formula; symmetry; system; method; remark; result; lab value
LiZnAlF6; P312; -; r²SCAN+D3(BJ); -; calculated band gap 6.59 eV; -
HfTiV2O8; Cm; -; HSE06; -; calculated band gap 2.77 eV; -
MgZnO2; Pmn2_1; -; PBE; -; "shear modulus (Hill average) 44.73 GPa; Young's modulus (Hill average) 119.5 GPa"; -
Ga2Al5BN8; P3m1; -; PW91; -; electron effective mass 0.31 m_e; -
PtRu2NiSi4; Pm; -; PET-OMat-S (machine-learned potential); -; lowest optical phonon at the zone centre (negative if imaginary) 106.1 cm⁻¹; -
CaMn5Ir2; Amm2; -; LAK; doubtful: it includes the strain energy of another functional's geometry; formation energy -0.09 eV/atom; -
Au4InSn; R3; -; PET-OMat-S (machine-learned potential); -; formation energy -0.12 eV/atom; -
CaNiF5; C2/c; -; r²SCAN; -; largest spin moment on one atom 2.200 μB; -
willemite-II silicon nitride; -; -; AM05; -; calculated band gap 3.99 eV; Si3N4 (amorphous): band gap 5.0 eV (approximate value)
Zr3VTi4Si8; Pmm2; -; r²SCAN; doubtful: it includes the strain energy of another functional's geometry; formation energy -0.47 eV/atom; -
MgCd2NiO4; P3m1; -; HSE06; -; largest spin moment on one atom 1.604 μB; -
bismuth pentafluoride; I4/m; -; PBE+D3(BJ); without LO-TO splitting; highest zone-center phonon 559 cm-1; highest zone-centre phonon 618 cm⁻¹ (powder, 293 K, infrared spectroscopy)
rock-salt ScN; Fm-3m; -; PW91; -; "longitudinal speed of sound in a polycrystal 9.826 km/s; transverse speed of sound in a polycrystal 6.070 km/s; elastic Debye temperature 883.0 K"; Debye temperature 721 K
Nb2CSi; Pmmn; on the lattice of Hf2CSi; r²SCAN; -; "mean distance to the nearest neighbour 2.300 Å; mean distance from the Nb site to its 2 nearest neighbours 2.178 Å"; -
cobalt; Fm-3m; -; r²SCAN; -; volume 10.8 Å³/atom; volume 11.17 Å³/atom (diffraction)
Bi2RuScO6; P4/mmm; at a pressure of 8 GPa; vdW-DF-C09; -; "density of states within about 0.2 eV of the Fermi level 0.461 states/eV per atom; spin polarisation near the Fermi level -11.98 %; largest spin moment on one atom 0.475 μB"; -
lithium metaarsenite; P4mm; -; PBE; -; electron effective mass 0.53 m_e; -
NaSnP; P6_3mc; -; PET-MAD-S 1.6 (machine-learned potential); -; "elastic constant C44 24.04 GPa; Poisson's ratio (Hill average) 0.213; longitudinal speed of sound in a polycrystal 4.368 km/s; transverse speed of sound in a polycrystal 2.638 km/s; elastic Debye temperature 296.0 K"; -
CaCuOSe; Pmmm; -; PBE+U; -; calculated band gap 0.00 eV; -
TaMoNbWN4; Pmm2; +4.5% [100]/[010] shear strain; PBE; -; "density of states within about 0.2 eV of the Fermi level 0.402 states/eV per atom; energy relative to the unstrained cell 11.01 meV/atom; shear stress 7.409 GPa"; -
VCo2NiSi2; Pmc2_1; -; SevenNet-0 (machine-learned potential); without LO-TO splitting; highest zone-center phonon 441 cm-1; -
GaAl2P2As; P3m1; -; PBEsol; -; hole mass (harmonic mean over directions) 0.259 m_e; -
GeSiO4; P312; -; r²SCAN; -; hole mass (harmonic mean over directions) 2.117 m_e; -
GaAl; R-3m; under biaxial strain of -3% in the (0001) plane; PBEsol; doubtful: the k-mesh, or the interpolation on it, may be too coarse; "energy relative to the unstrained cell -0.415 meV/atom; mean in-plane stress, positive in tension -1.044 GPa"; -
ZrNbMo2N4; P2/m; -; LDA; -; density of states within about 0.2 eV of the Fermi level 0.321 states/eV per atom; -
Al5PAs4; I-4; -; MACE-MPA-0 (machine-learned potential); -; formation energy -0.52 eV/atom; -
neodymium monosulfide; Fm-3m; +2.4% [001] uniaxial strain, lateral dimensions fixed; SCAN; -; magnetic moment 1.78 μB/atom; -
PtAsF; -; 2D slab, +1.5% in-plane uniaxial strain perpendicular to the shortest lattice vector; PBE; doubtful; electron affinity 4.12 eV; -
bismuth antimonide; P6_3mc; -; PBEsol; -; "density 6.857 g/cm³; mean distance to the nearest neighbour 2.955 Å; lattice constant a 5.286 Å; lattice constant c 6.620 Å; shortest distance from Bi to another atom 2.955 Å"; BiSb (R-3m): density 8.392 g/cm³ (284.15 K, specific gravity of Bi-Sb alloy)
HgCuBr2; P-4m2; -; PBE+D3(BJ); without LO-TO splitting; highest zone-center phonon 144 cm-1; -
NaBiRu2O6; P4mm; -; PBE; -; "density of states within about 0.2 eV of the Fermi level 0.568 states/eV per atom; spin polarisation near the Fermi level -7.76 %"; -
ZnHgI4; P-4m2; -; HSE06@PBE; -; calculated band gap 2.49 eV; -